DFT results

1. aragonite CaCO3 (Pnma): HSE06+D3 computed band gap 6.26 eV
2. zinc-blende CdTe: LDA εs 11.9 [expt.: static permittivity 10.2 (zincblende, 300 K)]
3. CoP (Pnma): revPBE+D3 incompressibility 228 GPa
4. rhombohedral Bi₂Te₃: PET-MAD, harmonic, on a structure that the potential relaxed and DFT didn't (remark: without LO-TO splitting) highest-frequency Γ mode without LO–TO splitting 142 cm^-1 [expt.: highest zone-centre phonon 134 cm⁻¹ (tetradymite, Raman spectroscopy)]
5. SbSBr (Pnma): OFR2 volume 26.9 Å³ per atom [expt.: volume 26.01 Å³/atom (diffraction)]
6. hexagonal Sc₅Pb₃ (No. 193): MS2 volume 23.9 Å³ per atom [expt.: volume 23.90 Å³/atom (diffraction)]
7. alpha-ZrW₂O₈: optB86b-vdW volume 17.9 Å³ per atom [expt.: volume 17.44 Å³/atom (diffraction)]
8. CaGeO₃ perovskite (No. 62): r2SCAN ΔEf -2.47 eV per atom [expt.: CaGeO3 (P-1): formation enthalpy -1280 kJ/mol (298 K, thermochemical tables)]
9. cubic Ag₂MoO₄ (No. 227): LDA ΔEf -1.31 eV per atom [expt.: formation enthalpy -840.9 kJ/mol]
10. rock-salt KCl: SCAN a 6.246 Å [expt.: a = 6.29 Å (298 K)]
11. cubic Tl₃TaS₄ (No. 217): revPBE+D3 (remark: D3 may have made this false) a 7.650 Å [expt.: a = 7.67 Å (diffraction)]
12. chalcopyrite CuFeS₂: MS2 a 5.262 Å, c-axis lattice parameter 10.361 Å [expt.: a = 5.289, c = 10.423 Å (chalcopyrite)]
13. gamma-Ge₃N₄ (No. 227): r²SCAN+D4 computed minimum vertical gap between the valence and conduction bands 2.74 eV
14. orthorhombic PbVO₃Cl (No. 62): HSE06 ΔEf -1.93 eV per atom
15. orthorhombic MgIn₂S₄ (No. 74), based on the r2SCAN crystal structure: HSE06 with spin-orbit coupling computed band gap 1.98 eV
16. B2 CsI: rev-vdW-DF2 ΔEf -1.61 eV per atom [expt.: formation enthalpy -337 kJ/mol (298 K)]
17. FeAl (Pm-3m): r²SCAN-L ΔEf -0.33 eV per atom [expt.: formation enthalpy -50 kJ/mol, or -0.26 eV/atom (B2)]
18. cubic CeN (No. 225): revTPSS volume 15.9 Å³ per atom [expt.: volume 15.73 Å³/atom (diffraction)]
19. trigonal Pb₅Ge₃O₁₁ (No. 143): LAK ΔEf -1.65 eV per atom
20. monoclinic NaV₂O₄ (No. 15): B3LYP a 11.926 Å, cell length b 5.847 Å, c-axis lattice parameter 5.124 Å, β angle 108.39 deg
21. tetragonal TiRh (No. 123): optB88-vdW volume 14.9 Å³ per atom [expt.: volume 14.60 Å³/atom (diffraction)]
22. rock-salt CsH (Fm-3m): vdW-DF2 volume 33.6 Å³ per atom [expt.: volume 32.40 Å³/atom (diffraction)]
23. Pt (Fm-3m): HSE06 net magnetic moment μ 0.53 μB per atom
24. monoclinic RbBa₂P₅O₁₅ (No. 7): HSE06 ΔEf -2.58 eV per atom